HSE06@PBE gives rhombohedral ordered Mg₀.₅Zn₀.₅Se (space group R-3m, rhombohedral) (uniaxial [0001] strain of -1%) a computed Eg (direct) of 1.424 eV.
DFT (PBE) gives tetragonal HfGeO₄ (hafnium germanate) (space group P-4m2, tetragonal) (at 8 GPa) a computed Eg (direct) of 1.203 eV.
HSE06@PBE gives a sheet of MoSTe a computed Eg (direct) of 2.049 eV.
PW91 predicts that monoclinic RbCs₅Br₆ (space group P2/m, monoclinic) (uniaxial [100] strain of -0.8%) has a computed Eg (direct) of 4.406 eV.
r2SCAN0 gives orthorhombic Ga₄P₂AsSb (space group Pmm2, orthorhombic) ((100) in-plane biaxial strain of -1%) a computed Eg (direct) of 2.126 eV.
HSE06@PBE gives tetragonal ordered Hf₀.₅Zr₀.₅O₂ (space group P4/mmm, tetragonal) (at 8 GPa) a computed Eg (direct) of 5.307 eV.
DFT (PBE) gives a sheet of Mo2SSe3 (+3.2% uniaxial strain along a shortest lattice vector, other dimensions held) a computed Eg (direct) of 1.322 eV.
r2SCAN+D3(BJ) predicts that trigonal ordered GaSe₀.₂₅S₀.₇₅ (space group P3m1, trigonal) ((0001) in-plane biaxial strain of +0.5%) has a computed Eg (direct) of 1.839 eV.
GW (G0W0 from PBEsol) gives cubic zinc selenide a computed Eg (direct) of 2.277 eV. In the lab, ZnSe (F-43m) shows a band gap of 2.7 eV (bulk).
PBE+D3 predicts that cubic K₂NaAlF₆ (dipotassium sodium hexafluoroaluminate) (space group Fm-3m, cubic) ((110) in-plane biaxial strain of +1%) has a computed Eg (direct) of 6.840 eV.
WC gives tetragonal ZrO₂ (zirconia) (space group P4₂/nmc, tetragonal) a computed Eg (direct) of 4.005 eV. As measured, ZrO2 (tetragonal, P42/nmc) has a smallest direct gap of 5.87 eV (film, nanostructure, 5 nm layers in Al2O3 nanolaminate, Al2O3 absorption subtracted, optical transmission and reflection).
HSE06@PBE predicts that hexagonal NbNaS₂ (space group P6₃/mmc, hexagonal) (+3% biaxial strain in (10-10), no Poisson relaxation) has a computed Eg (direct) of 1.589 eV.
DFT (PBEsol) predicts that HfTi3O8 (space group P-42m) (on the lattice of HfZr3O8) has a computed Eg (direct) of 1.982 eV.
PBEsol0 predicts that rock-salt strontium telluride has a computed Eg (direct) of 3.854 eV. In experiments on SrTe (Fm-3m), the smallest direct gap is 3.6 eV (optical spectroscopy).
PBE0 gives tetragonal Ti₂ZrBa₃O₉ (space group P4mm, tetragonal) (at 10 GPa) a computed Eg (direct) of 4.125 eV.
DFT-LDA predicts that tetragonal TiSnPbSrO₆ (space group I-4, tetragonal) ((100) in-plane biaxial strain of -1.5%) has a computed Eg (direct) of 3.043 eV.
GW (G0W0 from PBE) gives tetragonal LiKTe (space group P4/nmm, tetragonal) ((001) in-plane biaxial strain of -1.5%) a computed Eg (direct) of 3.923 eV.
GW (G0W0 from PBE) gives orthorhombic germanium monosulfide (uniaxial [001] strain of -1%) a computed Eg (direct) of 1.511 eV. Measurements on unstrained GeS (Pnma) find a smallest direct gap of 1.6 eV (single crystal, room-temperature absorption).
HSE06@PBE predicts that Sn4S7Se (space group R3m) has a computed Eg (direct) of 1.680 eV.
HSE03 gives Sr2CaGa3Sn3H3 (space group R3) a computed Eg (direct) of 1.217 eV.
B3LYP gives Cs2CuScCl6 (space group P-3m1) (-1.5% biaxial strain in the (11-20) plane) a computed Eg (direct) of 3.799 eV.
GW (G0W0 from PBE) gives cubic lithium iodide a computed Eg (direct) of 6.127 eV. Experiment gives LiI (Fm-3m) an optical gap of 5.94 eV (lowest exciton peak).
DFT (PBEsol) predicts that tetragonal ZrHfGe₂O₈ (space group I-4, tetragonal) ((001) in-plane biaxial strain of -2.25%) has a computed Eg (direct) of 4.234 eV.
DFT (PBE) gives a sheet of TiS2 (on the lattice of TiSe2) a computed Eg (direct) of 0.539 eV.